Computed values

- CoOF (P41212), spins up-down-up-down: r2SCAN theoretical band gap E_g 0.00 eV
- rhombohedral AlLaP₂O₆ (R3̄m, rhombohedral), at 15 GPa: r2SCAN theoretical band gap E_g 3.59 eV
- monoclinic LiCsTeBr₄Cl₂ (C2, monoclinic), at 2 GPa: evGW0@r2SCAN theoretical band gap E_g 4.41 eV
- Y3Ge7 (Cmmm): BEEF-vdW theoretical band gap E_g 0.00 eV
- monoclinic GaKSiS₄ (C2, monoclinic): HSE06 theoretical band gap E_g 4.15 eV
- W4ReMo3Sn4 (Amm2), -1.5% biaxial strain in the (100) plane: PBEsol theoretical band gap E_g 0.00 eV
- Zn3V2O8 (R-3m), -1% biaxial strain in the (0001) plane: HSE06 theoretical band gap E_g 4.50 eV [experimental value: unstrained Zn3V2O8 (Cmce): band gap = 2.96 eV (powder, UV-vis absorption edge with integrating sphere)]
- Ta8AlP3 (P422): GAM theoretical band gap E_g 0.00 eV